- C5H13N3O3 (P-1), -1% (001) biaxial strain: rVV10 (remark: doubtful: the cell isn't fully relaxed) volume per atom 9 Å³/atom [measured: unstrained C5H13N3O3 (P-1): volume 9.02 Å³/atom (120 K, diffraction)]